{"formula": "tetragonal WO3", "sg": "P4/nmm, #129", "xc": "B3PW91", "calculated band gap [eV]": 1.93, "lab value": "WO3 (monoclinic I (γ-WO3), P21/c): band gap 2.79 eV (powder, sheet-like crystals, mainly {002} facets)"}
{"formula": "Al2Ga6Te3Se3S2", "sg": "Pm, #6", "case": "pressurized to 3 GPa", "xc": "HSE06@PBE", "calculated band gap [eV]": 1.22}
{"formula": "LaBi2FeO6", "sg": "R3, #146", "case": "pressurized to 20 GPa", "xc": "hybrid DFT (HSE06)", "calculated band gap [eV]": 3.10}
{"formula": "InAl3N2P2", "sg": "Pm, #6", "case": "lattice fixed to that of GaAl3N2P2", "xc": "DFT (PBE)", "calculated band gap [eV]": 0.21}
{"formula": "HfSSe", "case": "sheet", "xc": "DFT (PBEsol)", "calculated band gap [eV]": 0.61}
{"formula": "In2Ga2Se3Te", "sg": "P3m1, #156", "case": "+0.5% biaxial strain parallel to (0001)", "xc": "DFT (LDA)", "calculated band gap [eV]": 0.00}
{"formula": "B5P3As2", "sg": "R3m", "case": "+3% uniaxial strain along [0001], other dimensions held", "xc": "DFT (LDA)", "calculated band gap [eV]": 0.96}
{"formula": "Sr2MgWO6", "sg": "P4/mcc", "xc": "PBE0", "calculated band gap [eV]": 3.40, "lab value": "Sr2MgWO6 (I4/m): optical gap 3.6 eV (at room temperature, from the onset of optical absorption)"}